| compound | space group | system | functional | remark | result | experimental value |
|---|---|---|---|---|---|---|
| NiZr2Sb | #38 | - | MACE-MPA-0 (machine-learned potential) | - | ΔHf -0.58 eV per atom | - |
| TaLaBa2Se6 | #148 | - | r2SCAN+D3(BJ)-ATM | - | ΔHf -1.80 eV per atom | - |
| lithium orthoniobate | #139 | at 3 GPa | PBEsol | without LO-TO splitting | maximum zone-center phonon frequency (no LO-TO splitting) 692 cm⁻¹ | - |
| TiW3 | P4/mmm | - | PBEsol+DMFT | - | largest screened d-shell local moment in the paramagnetic phase 0.109 μB; max. instantaneous d moment 1.591 μB; quasiparticle mass renormalization 1.040 | - |
| FeV3 | #223 | -0.75% biaxial strain in the (001) plane | HSE06 | - | D(E) averaged from about 0.2 eV below to about 0.2 eV above EF 0.546 states/eV per atom; elastic strain energy 2.318 meV atom⁻¹; mean in-plane stress (negative in compression) -4.080 GPa | - |
| AuK3SeS | #161 | - | LDA | - | atomic volume 30.7 A^3/atom | - |
| Pb4ZnS3Se2 | R3m | on the lattice of Pb4CdS3Se2 | HSE03+SOC | - | computed band gap 0.90 eV | - |
| MgBa3O4 | #221 | - | vdW-DF2 | - | speed of sound (shear waves, polycrystal) 2.917 km/s; Debye temperature from elastic constants 350.1 K | - |
| HgCd2S2Te | #44 | +3% biaxial strain in the (010) plane | LDA | - | elastic strain energy 13.13 meV atom⁻¹; mean in-plane stress (negative in compression) 2.556 GPa | - |
| Li4NaCsAsP | #25 | - | PBEsol | doubtful | mh* (harmonic average over directions) 0.396 m_0 | - |
| LuHAt2 | #194 | - | r2SCAN+D3(BJ) | - | computed band gap 2.83 eV | - |
| RhAlF6 | #148 | +3% uniaxial strain along [1-100] | r2SCAN | without LO-TO splitting | maximum zone-center phonon frequency (no LO-TO splitting) 660 cm⁻¹ | - |
| delafossite PdCoO2 | R-3m | +1.6% biaxial strain in the (10-10) plane | r2SCAN | - | atomic volume 10.4 A^3/atom | - |
| Al3PAsSb | C222 | -1% uniaxial strain along [010] | GW (G0W0 from r2SCAN) | - | computed band gap 1.64 eV | - |
| BaIn2Ga2 | I4/mmm | +3.6% biaxial strain in the (110) plane | PBEsol | without LO-TO splitting | maximum zone-center phonon frequency (no LO-TO splitting) 185 cm⁻¹ | - |
| GaSb2BAs4 | P3m1 | - | r2SCAN | - | wavenumber of the lowest-lying optical phonon at the Brillouin zone centre (negative if imaginary) -27.56 cm⁻¹ | - |
| LiCd2AlS4 | I-42m | - | HSE06 | - | computed band gap 3.41 eV | - |
| γ′-trinickel aluminide | #221 | +3.6% biaxial strain in the (110) plane | LDA | doubtful: the smearing may have much effect on the result | net magnetization 0.10 μB/atom | unstrained Ni3Al (Pm-3m): saturation moment per atom 0.0563 μB (magnetization measurement) |
| AlCuIrTi | #216 | - | r2SCAN+rVV10 | - | atomic volume 13.8 A^3/atom | - |
| lutetium oxyfluoride | #62 | on the lattice of ScOF | HSE06+BSE | doubtful | binding energy of the first direct exciton 1.232 eV; lowest bright exciton energy 6.534 eV; n_BSE(589 nm) 1.898 | - |
| purple plague (AuAl2) | - | +1.2% biaxial strain in the (001) plane | PBEsol | without LO-TO splitting | maximum zone-center phonon frequency (no LO-TO splitting) 275 cm⁻¹ | - |
| MgRa2SeO6 | #225 | - | r2SCAN | - | wavenumber of the lowest-lying optical phonon at the Brillouin zone centre (negative if imaginary) 111.2 cm⁻¹ | - |
| TaVO5 | P-1 | - | r2SCAN | - | atomic volume 11.1 A^3/atom | TaVO5 (Pnma): volume 16.19 Å³/atom (diffraction) |
| AlScBa | #129 | - | HISS | - | wavenumber of the lowest-lying optical phonon at the Brillouin zone centre (negative if imaginary) 72.62 cm⁻¹ | - |